| formula | symmetry | case | method | remark | result | expt. |
|---|---|---|---|---|---|---|
| InScO$_{3}$ | #148 | - | MACE-MPA-0+D3(BJ) (machine-learned potential) | - | C$_{44}$ 73.24 GPa; polycrystalline Poisson's ratio ν (Hill average) 0.313; longitudinal wave velocity of the polycrystalline aggregate 6.881 km s⁻¹; transverse sound velocity v$_{t}$ of the polycrystalline aggregate 3.587 km s⁻¹; Debye temperature from elastic constants 516.3 K | - |
| titanium orthosilicate | #65 | - | MACE-MPA-0+D3(BJ) (machine-learned potential) | - | G$_{H}$ 158.1 GPa; aggregate Young's modulus Y (VRH) 395.0 GPa; polycrystalline Poisson's ratio ν (Hill average) 0.249; longitudinal wave velocity of the polycrystalline aggregate 10.54 km s⁻¹; transverse sound velocity v$_{t}$ of the polycrystalline aggregate 6.094 km s⁻¹; Debye temperature from elastic constants 964.8 K | - |
| InNi$_{2}$Sc$_{2}$(100) surface | #127 | slab thickness = 3.5 Å | PBEsol | doubtful | mean density of states in a window of roughly ±0.2 eV centred on E$_{F}$ 0.782 states/eV per atom | - |
| Ge5STe4 | Cm | (010) surface, 8.1 Å film | HSE06@PBE | - | ionisation energy 4.77 eV | - |
| ordered Sc$_{0.5}$In$_{0.5}$N | - | (110) film, film thickness ~9 Å, {100}-oriented with respect to the parent cubic axes, Y in place of the outermost Sc | PBEsol | - | mean distance to the closest neighbouring atom 2.249 angstrom; thickness between the outermost atoms 7.047 angstrom; distance from a substituted site to the nearest host atom in the film 2.286 angstrom | - |
| Li4Sr | P63/mmc | neutral Sr vacancy, 30-atom cell, Li-rich | vdW-DF | doubtful: it includes the strain energy of another functional's geometry | formation enthalpy 1.43 eV | - |
| SnO2 | P3221 | - | PBEsol | - | volumetric mass density 5.071 g/cm^3; mean distance to the closest neighbouring atom 1.957 angstrom; cell length a 5.227 angstrom; cell length c 6.256 angstrom; average distance from Sn to its 4 nearest neighbors 1.963 angstrom | SnO2 (tetragonal, P42/mnm): density = 6950 kg/m³ (293 K) |
| inverse perovskite barium lithium hydride | - | neutral missing hydrogen atom (VH), 40-atom supercell, referenced to the pure elements | SevenNet-0 (machine-learned potential) | - | formation enthalpy 0.65 eV | - |
| ordered NiGe$_{0.5}$Si$_{0.5}$ | #25 | - | PW91 | doubtful: it includes the strain energy of another functional's geometry | E$_{form}$ -0.28 eV per atom | - |
| reidite (zirconium(IV) silicate) | - | - | PET-MAD-S 1.6 (machine-learned potential) | - | mean atomic volume 9.8 Å³/atom | volume = 10.09 Å³/atom (diffraction) |
| Al$_{2}$NiRu | #123 | - | PBEsol | - | cell length a 2.973 angstrom; cell length c 5.670 angstrom; volumetric mass density 7.082 g/cm^3; mean distance to the closest neighbouring atom 2.535 angstrom; closest atom–atom distance 2.534 angstrom | - |
| Ti2GaAl | Pmmm | (110) surface, 11.6 Å film | vdW-DF-cx | - | workfunction 4.10 eV | - |